How well do first-principles methods describe calcite-type InBO3?

### Lattice constant a
| source | value | notes |
|---|---|---|
| r²SCAN | 4.85 Å | calculated |
| GGA-PBEsol | 4.856 Å | calculated |
| GGA-PBE | 4.896 Å | calculated |
| experiment | 4.822 Å | 296 K, diffraction |
| experiment | 4.78 Å | G0_1 (calcite type) |

### Band gap
| source | value | notes |
|---|---|---|
| r²SCAN | 3.58 eV | calculated |
| GW (G₀W₀@r2SCAN) | 5.56 eV | calculated |
| TASK | 4.73 eV | calculated |
| mBJ | 4.94 eV | calculated |
| HSE | 4.71 eV | calculated |
| GGA-PBEsol | 2.85 eV | calculated |
| MS2 | 3.23 eV | calculated |
| DD-RSH-CAM | 6.49 eV | calculated |
| GW (G₀W₀@PBE) | 4.89 eV | calculated |
| QSGW with the vertex | 6.47 eV | calculated |
| HSE03 | 4.49 eV | calculated |
| PBE0 | 5.46 eV | calculated |
| GGA-PBE | 2.63 eV | calculated |
| an optimally tuned hybrid with spin-orbit coupling | 5.90 eV | calculated |
| experiment | 5.3 eV | calcite type, powder |
| experiment | 5.4 eV | powder |

### Volume
| source | value | notes |
|---|---|---|
| AM05 | 10.68 Å³/atom | calculated |
| DFT-LDA | 10.26 Å³/atom | calculated |
| MACE-MPA-0 (machine-learned potential) | 10.89 Å³/atom | calculated |
| revTPSS | 10.72 Å³/atom | calculated |
| GGA-PBEsol | 10.51 Å³/atom | calculated |
| CHGNet 0.3.0 (machine-learned potential) | 10.94 Å³/atom | calculated |
| HSE | 10.48 Å³/atom | calculated |
| r²SCAN | 10.49 Å³/atom | calculated |
| PET-OMat-S (machine-learned potential) | 10.9 Å³/atom | calculated |
| SevenNet-0 (machine-learned potential) | 10.89 Å³/atom | calculated |
| SevenNet-l3i5 (machine-learned potential) | 10.89 Å³/atom | calculated |
| r2SCANh | 10.4 Å³/atom | calculated |
| PET-MAD-S 1.6 (machine-learned potential) | 10.49 Å³/atom | calculated |
| GGA-PBE | 10.89 Å³/atom | calculated |
| experiment | 10.36 Å³/atom | 296 K, diffraction |